Relaxed structures from a DFT study of interstitial Na in In2O3 (Ia-3)

They can include metastable forms, forms that only their symmetry keeps from distorting, and reference structures, such as a clean host or a free molecule. Many lattices were held, and may come from another functional.

A supercell with the defect (32 In, 1 Na and 48 O atoms, charge +1), relaxed in r2SCAN:
81
Lattice="0 0 -10.1756 0 10.1756 0 10.1756 0 0" pbc="T T T"
In 5.074 0.007 -10.17
In 7.623 2.203 -10.173
In 0.006 5.074 -10.168
In 2.545 7.971 -10.167
O 3.601 1.352 -9.198
O 6.51 3.744 -9.204
O 1.426 6.421 -9.2
O 8.71 8.792 -9.198
Na 1.312 1.315 -8.864
O 9.226 1.393 -8.838
O 0.978 3.602 -8.823
O 3.747 4.128 -8.783
O 6.065 6.515 -8.833
O 4.131 8.732 -8.807
O 1.338 9.227 -8.783
O 6.42 0.975 -8.75
O 8.837 6.039 -8.745
In 5.071 2.541 -7.979
In 0.003 7.623 -7.972
In 7.971 0.008 -7.631
In 2.197 5.071 -7.635
In 7.266 5.093 -7.635
In 2.98 10.046 -7.524
In 5.117 7.603 -7.271
In 10.045 2.652 -7.195
O 1.352 0.978 -6.575
O 8.779 4.18 -6.459
O 3.74 6.041 -6.523
O 6.441 9.206 -6.511
O 4.128 1.392 -6.429
O 6.041 3.653 -6.436
O 0.972 6.51 -6.432
O 9.211 8.767 -6.446
O 6.517 6.428 -6.051
O 8.732 1.368 -6.045
O 1.393 3.747 -6.047
O 3.716 8.779 -5.996
In 0.008 0.006 -5.102
In 2.541 2.197 -5.104
In 7.603 2.904 -5.059
In 5.084 5.084 -5.092
In 10.173 5.11 -5.062
In 2.54 7.266 -5.082
In 7.639 7.979 -5.092
In 5.113 10.173 -5.066
O 6.515 1.343 -4.11
O 3.653 3.74 -4.135
O 8.739 6.436 -4.114
O 1.43 8.837 -4.137
O 0.975 1.426 -3.755
O 3.744 0.972 -3.665
O 9.206 3.664 -3.735
O 6.428 4.124 -3.658
O 1.343 6.065 -3.66
O 4.124 6.517 -3.748
O 6.062 8.739 -3.74
O 8.832 9.215 -3.667
In 5.094 2.54 -2.91
In 10.164 7.621 -2.92
In 2.203 0.003 -2.552
In 2.904 5.117 -2.573
In 7.256 10.164 -2.554
In 7.979 5.083 -2.537
In 0.008 2.545 -2.205
In 5.083 7.639 -2.196
O 8.792 0.977 -1.465
O 4.18 3.717 -1.397
O 1.369 4.131 -1.444
O 6.436 6.062 -1.437
O 0.977 8.71 -1.384
O 3.73 9.211 -1.409
O 6.039 1.43 -1.339
O 9.215 6.509 -1.343
O 8.767 3.73 -0.964
O 3.664 6.441 -0.969
O 6.509 8.832 -0.961
O 1.393 1.338 -0.949
In 9.996 9.996 -0.179
In 2.652 2.981 -0.131
In 5.11 5.113 -0.003
In 7.622 7.255 -0.011

A supercell with the defect (64 In, 1 Na and 96 O atoms, charge +1), relaxed in r2SCAN:
161
Lattice="-10.1756 -10.1756 0 -10.1756 0 -10.1756 0 -10.1756 -10.1756" pbc="T T T"
O -11.603 -11.526 -19.38
O -14.292 -13.838 -19.015
O -16.608 -16.236 -18.931
In -13.087 -15.253 -17.817
In -12.379 -10.176 -17.811
In -10.18 -7.635 -17.468
In -15.233 -12.749 -17.448
O -16.61 -14.3 -16.692
O -13.916 -11.146 -16.688
O -8.834 -9.205 -16.691
O -16.236 -18.931 -16.607
O -14.3 -16.692 -16.61
O -11.145 -11.605 -16.607
O -18.931 -16.607 -16.235
O -13.833 -13.924 -16.226
O -11.605 -8.834 -16.234
In -15.268 -15.268 -15.268
In -17.818 -13.087 -15.253
In -12.712 -12.374 -15.266
In -10.176 -10.175 -15.265
In -7.634 -7.976 -15.271
In -12.749 -17.448 -15.233
In -10.172 -15.239 -15.235
In -15.235 -10.172 -15.239
O -13.838 -19.015 -14.291
O -16.692 -16.61 -14.3
O -11.611 -13.919 -14.285
O -8.745 -11.516 -14.297
O -13.835 -8.824 -14.287
O -11.146 -16.688 -13.916
O -16.226 -13.833 -13.924
O -14.285 -11.611 -13.918
O -9.201 -8.75 -13.91
O -11.145 -6.513 -13.913
O -13.924 -16.226 -13.833
O -19.016 -14.291 -13.838
O -8.824 -14.287 -13.835
O -11.517 -11.143 -13.83
O -6.432 -9.205 -13.836
In -15.253 -17.817 -13.087
In -10.179 -12.735 -13.091
In -12.374 -15.266 -12.712
In -17.448 -15.233 -12.749
In -13.092 -10.179 -12.734
In -7.972 -10.17 -12.721
In -2.89 -10.183 -12.714
In -12.374 -5.089 -12.72
In -10.176 -17.811 -12.378
In -15.266 -12.712 -12.374
In -5.089 -12.72 -12.374
In -10.167 -7.626 -12.377
O -11.526 -19.38 -11.603
O -8.834 -16.234 -11.605
O -13.919 -14.285 -11.611
O -9.197 -11.638 -11.552
O -16.607 -11.146 -11.605
O -6.445 -11.14 -11.58
O -11.553 -9.197 -11.638
O -5.99 -6.462 -11.569
O -8.804 -6.044 -11.617
O -11.143 -13.83 -11.517
O -19.38 -11.603 -11.526
O -14.298 -8.745 -11.516
O -4.132 -8.748 -11.517
O -11.14 -3.673 -11.52
O -11.605 -16.607 -11.145
O -16.689 -13.916 -11.146
O -6.513 -13.914 -11.145
O -13.83 -11.517 -11.143
O -3.673 -11.52 -11.139
O -8.779 -8.834 -11.114
O -11.581 -6.446 -11.14
In -10.35 -10.35 -10.35
In -7.52 -7.191 -10.302
In -7.635 -17.468 -10.179
In -10.175 -15.265 -10.176
In -15.239 -15.235 -10.171
In -12.735 -13.092 -10.179
In -17.811 -12.378 -10.176
In -7.626 -12.377 -10.166
In -15.265 -10.176 -10.175
In -5.099 -10.167 -10.17
In -12.722 -7.972 -10.17
In -2.55 -7.975 -10.178
In -10.17 -5.099 -10.167
In -12.714 -2.89 -10.183
O -8.751 -13.91 -9.2
O -11.638 -11.553 -9.197
O -16.691 -8.834 -9.205
O -6.572 -8.821 -9.196
O -13.836 -6.432 -9.205
O -3.665 -6.431 -9.203
O -8.748 -3.764 -9.204
Na -8.855 -8.857 -8.857
O -9.206 -16.691 -8.834
O -14.288 -13.834 -8.824
O -16.234 -11.605 -8.834
O -6.044 -11.617 -8.804
O -8.834 -11.114 -8.778
O -13.91 -9.2 -8.75
O -11.114 -8.779 -8.834
O -0.981 -8.754 -8.834
O -9.196 -6.572 -8.821
O -6.428 -6.046 -8.777
O -8.834 -0.98 -8.753
O -11.517 -14.297 -8.745
O -3.764 -9.204 -8.748
O -11.518 -4.132 -8.748
In -10.17 -12.722 -7.972
In -15.271 -7.634 -7.976
In -5.096 -7.632 -7.976
In -10.178 -2.55 -7.975
In -7.976 -15.271 -7.634
In -17.468 -10.179 -7.635
In -12.377 -10.166 -7.626
In -7.977 -5.096 -7.632
In -2.886 -5.092 -7.625
In -7.192 -10.303 -7.519
In -5.089 -2.543 -7.286
In -10.302 -7.52 -7.192
O -8.821 -9.196 -6.572
O -13.913 -11.145 -6.513
O -1.348 -6.063 -6.511
O -11.569 -5.99 -6.462
O -6.433 -4.127 -6.52
O -9.205 -13.836 -6.432
O -11.14 -11.581 -6.445
O -6.047 -8.778 -6.428
O -4.127 -6.519 -6.433
O -9.204 -3.665 -6.431
O -3.663 -3.742 -6.059
O -6.511 -1.348 -6.063
O -6.462 -11.569 -5.99
O -11.617 -8.805 -6.045
O -8.777 -6.428 -6.046
In -12.72 -12.374 -5.089
In -10.168 -10.17 -5.099
In -7.633 -7.977 -5.096
In -2.543 -7.286 -5.088
In -5.087 -5.086 -5.086
In -0.006 -5.09 -5.09
In -7.625 -2.886 -5.092
In -5.091 -0.006 -5.09
O -8.748 -11.517 -4.131
O -6.52 -6.433 -4.127
O -1.427 -3.74 -4.12
O -9.205 -8.748 -3.764
O -11.52 -11.139 -3.673
O -6.431 -9.203 -3.665
O -3.743 -6.059 -3.662
O -6.06 -3.662 -3.742
O -4.12 -1.426 -3.74
In -10.183 -12.714 -2.89
In -5.093 -7.625 -2.886
In -7.975 -10.178 -2.55
In -7.287 -5.088 -2.543
O -3.741 -4.12 -1.426
O -6.063 -6.511 -1.347
O -8.754 -8.834 -0.981
In -5.09 -5.091 -0.006
In -0.003 -0.003 -0.003

A supercell with the defect (32 In, 1 Na and 48 O atoms, charge +1), relaxed in HSE06:
81
Lattice="0 0 -10.1514 0 10.1514 0 10.1514 0 0" pbc="T T T"
In 5.064 0.008 -10.147
In 7.605 2.198 -10.148
In 0.005 5.064 -10.144
In 2.54 7.954 -10.142
O 3.601 1.353 -9.178
O 6.494 3.735 -9.18
O 1.421 6.408 -9.177
O 8.694 8.773 -9.178
Na 1.315 1.315 -8.836
O 9.201 1.393 -8.812
O 0.973 3.601 -8.798
O 3.736 4.118 -8.763
O 6.052 6.499 -8.81
O 4.121 8.715 -8.784
O 1.339 9.201 -8.759
O 6.408 0.974 -8.73
O 8.814 6.028 -8.725
In 5.061 2.535 -7.961
In 0.003 7.606 -7.953
In 7.954 0.009 -7.612
In 2.19 5.061 -7.616
In 7.247 5.082 -7.617
In 2.978 10.022 -7.504
In 5.105 7.585 -7.252
In 10.022 2.647 -7.173
O 1.353 0.973 -6.55
O 3.73 6.028 -6.505
O 6.427 9.183 -6.494
O 4.117 1.388 -6.415
O 6.028 3.646 -6.421
O 8.757 4.168 -6.443
O 0.971 6.494 -6.416
O 9.188 8.748 -6.431
O 8.714 1.367 -6.03
O 1.388 3.736 -6.034
O 6.5 6.414 -6.038
O 3.708 8.757 -5.983
In 0.007 0.005 -5.087
In 2.535 2.191 -5.09
In 5.072 5.072 -5.079
In 2.534 7.248 -5.069
In 7.62 7.962 -5.08
In 5.101 10.149 -5.053
In 7.585 2.899 -5.046
In 10.149 5.098 -5.05
O 6.498 1.341 -4.099
O 3.646 3.73 -4.123
O 8.72 6.422 -4.102
O 1.426 8.814 -4.123
O 3.735 0.972 -3.657
O 0.974 1.421 -3.743
O 9.183 3.657 -3.724
O 6.414 4.113 -3.651
O 1.341 6.052 -3.653
O 4.113 6.5 -3.737
O 6.049 8.721 -3.729
O 8.81 9.19 -3.659
In 5.082 2.535 -2.904
In 10.141 7.603 -2.913
In 2.899 5.105 -2.566
In 2.198 0.003 -2.546
In 7.961 5.072 -2.531
In 7.238 10.141 -2.548
In 0.009 2.54 -2.197
In 5.071 7.62 -2.19
O 8.772 0.973 -1.457
O 4.168 3.708 -1.394
O 1.367 4.121 -1.437
O 6.422 6.049 -1.431
O 0.973 8.694 -1.379
O 3.72 9.188 -1.403
O 6.028 1.426 -1.337
O 9.19 6.492 -1.341
O 8.748 3.72 -0.963
O 3.657 6.427 -0.968
O 6.492 8.811 -0.961
O 1.392 1.339 -0.95
In 9.975 9.975 -0.176
In 2.647 2.978 -0.129
In 5.098 5.101 -0.002
In 7.603 7.239 -0.011

A supercell with the defect (32 In, 1 Na and 48 O atoms, charge +1), relaxed in PBEsol:
81
Lattice="0 0 -10.1698 0 10.1698 0 10.1698 0 0" pbc="T T T"
In 5.071 0.009 -10.164
In 7.619 2.201 -10.166
In 0.006 5.072 -10.16
In 2.544 7.969 -10.159
O 3.606 1.354 -9.194
O 6.504 3.743 -9.197
O 1.423 6.418 -9.193
O 8.706 8.788 -9.19
Na 1.316 1.316 -8.853
O 9.218 1.394 -8.831
O 0.975 3.607 -8.816
O 3.744 4.126 -8.779
O 6.063 6.512 -8.827
O 4.13 8.728 -8.801
O 1.338 9.218 -8.776
O 6.418 0.977 -8.746
O 8.831 6.039 -8.741
In 5.068 2.54 -7.977
In 0.004 7.62 -7.968
In 7.969 0.011 -7.625
In 2.192 5.069 -7.63
In 7.259 5.092 -7.632
In 2.984 10.035 -7.514
In 5.115 7.598 -7.264
In 10.035 2.656 -7.186
O 1.354 0.975 -6.563
O 3.737 6.038 -6.517
O 6.438 9.2 -6.506
O 4.126 1.39 -6.426
O 6.038 3.652 -6.433
O 8.77 4.182 -6.45
O 0.972 6.504 -6.427
O 9.205 8.764 -6.442
O 8.728 1.368 -6.039
O 1.39 3.744 -6.043
O 6.512 6.424 -6.048
O 3.72 8.771 -5.988
In 0.009 0.006 -5.098
In 2.539 2.193 -5.101
In 7.598 2.906 -5.054
In 5.08 5.08 -5.089
In 10.168 5.108 -5.057
In 2.538 7.259 -5.078
In 7.635 7.977 -5.09
In 5.113 10.168 -5.062
O 6.512 1.342 -4.106
O 3.652 3.737 -4.131
O 8.734 6.433 -4.109
O 1.428 8.831 -4.131
O 0.977 1.424 -3.751
O 3.743 0.972 -3.665
O 9.2 3.664 -3.731
O 6.424 4.122 -3.657
O 1.342 6.064 -3.657
O 4.122 6.513 -3.746
O 6.06 8.734 -3.737
O 8.828 9.21 -3.666
In 5.091 2.538 -2.911
In 10.158 7.619 -2.919
In 2.905 5.115 -2.572
In 7.25 10.158 -2.551
In 2.201 0.004 -2.55
In 7.977 5.08 -2.534
In 0.011 2.545 -2.201
In 5.08 7.636 -2.192
O 8.788 0.98 -1.464
O 4.181 3.72 -1.399
O 1.368 4.13 -1.442
O 6.433 6.061 -1.435
O 0.98 8.706 -1.382
O 3.728 9.205 -1.405
O 6.039 1.429 -1.339
O 9.21 6.504 -1.342
O 1.394 1.338 -0.952
O 8.764 3.728 -0.965
O 3.664 6.438 -0.969
O 6.504 8.828 -0.96
In 9.988 9.988 -0.182
In 2.655 2.984 -0.134
In 5.108 5.113 -0.002
In 7.618 7.25 -0.012
